First-principles data

rhombohedral ZnInGaO4 (No. 160), F interstitial (F_i), ordered model, q = -1, n_def = 1×10²⁰ cm⁻³, without phonon-carrier scattering
functional: PBEsol (partly with r2SCAN force constants) + T-matrix and Boltzmann transport
remark: the same calculation in r2SCAN missed its lab check on dopants that give free carriers; the defect's scattering is probably a little low; the real, disordered material conducts heat much less well
lattice thermal conductivity at 300 K (perpendicular to c): 21.5 W/(m K)
lattice thermal conductivity at 300 K (along c): 16.7 W/(m K)

Al(hfac)I adsorbed on Al-terminated θ-CuAl2(001), hfac: hexafluoroacetylacetonate
functional: rev-vdW-DF2
net Bader charge on the adsorbate: -2.50 e
work function change on adsorption (one adsorbate per 1.83 nm²): 0.52 eV
highest harmonic wavenumber of the adsorbate: 3066 cm-1

the reaction HCO* → CH* + O* on Ir(111)
functional: rev-vdW-DF2
C-O distance in the transition state (breaking bond): 1.88 Å
magnitude of the transition state's imaginary frequency (rigid slab): 525 cm-1
net Bader charge on the adsorbate in the transition state: -0.77 e
zero-point correction to the forward barrier: -0.07 eV

dissociation of COOH* into CO2* and H* on Si-terminated hexagonal MoSi2(10-11)
functional: harmonic transition-state theory on rev-vdW-DF2
remark: this method missed its lab check on barriers
log10 of the backward rate constant in s⁻¹ (300 °C, per site at unit coverages): 3.4

Cu_Ni in a-Zr61Ni39, averaged over the different sites
functional: r²SCAN
remark: not checked against measurements; a learned potential made the glass; only 2 sites gave a value
substitution energy (against bulk Cu and bulk Ni): 0.44 eV

hexagonal Re3N (No. 187)
functional: RPBE
lattice constant a: 2.839 Å
lattice constant c: 7.193 Å
experiment: a = 2.811, c = 7.154 Å

surface-bound OH on the (111) facet of rhodium, cell cross-section 1.01 nm^2
functional: rev-vdW-DF2
remark: lies above a mixture of thinner and denser layers in rev-vdW-DF2
work function (6.0 per nm²): 5.08 eV
mean Bader charge per adsorbate (6.0 per nm²): -0.42 e
work function (9.9 per nm²): 5.42 eV
mean Bader charge per adsorbate (9.9 per nm²): -0.41 e
work function (14.9 per nm²): 5.13 eV
mean Bader charge per adsorbate (14.9 per nm²): -0.39 e

h-Al2Ti, top-surface normal (011), J in the surface plane, J ⊥ [100], single crystal, p = 0, b > a setting
functional: r2SCAN + a Boltzmann size-effect model
remark: not checked against measurements; its bulk resistivity comes from a calculation that missed its lab check
thin-film resistivity at 295 K (5 nm thick): 32.8 μΩ cm
thin-film resistivity at 295 K (10 nm thick): 25.3 μΩ cm
thin-film resistivity at 295 K (20 nm thick): 21.2 μΩ cm

interstitial H in the HfO2/Si(001) interface region, 0.6 Å into the Si from interface 1, the upper (001) face of Si against HfO2, bonded to 1 O at charge +1, bonded to 1 Hf + 1 Si at charge -1
functional: HISS
remark: one site in one model; one charge is only metastable; its depth differs with its charge; the same calculation in HSE06 missed its lab check
transition level above valence band of Si (+1/0): 2.41 eV
transition level above valence band of Si (+1/-1): 1.58 eV

cubic AlN (100) slab model (rock salt, Fm-3m, 6 cation layers, no substrate), bare surfaces
functional: r2SCAN+rVV10
remark: not checked against measurements
mean bond length in cation layer 1 (counted from the surface, mean of both faces): 2.011 Å
mean bond length in cation layer 2 (counted from the surface, mean of both faces): 2.021 Å
mean bond length in cation layer 3 (counted from the surface, mean of both faces): 2.014 Å

reaction in water in which HF, acting with HCl, cleaves the Si–O bond of a Si(OH)2F-OSi(OH)3 cluster used to model SiO2, 3 extra explicit H2O, [preassociated etchant] = 1 M, associative mechanism
functional: ωB97M-V/SMD//B3LYP-D4
remark: this method missed its lab check
electronic energy of the product complex relative to the separated reactants: -75.0 kJ/mol

surface reaction CHCHCHC_ads → CCHCHC_ads + H_ads on single-crystal W(110)
functional: rev-vdW-DF2
remark: not checked against measurements
reaction energy (each species adsorbed separately): -0.36 eV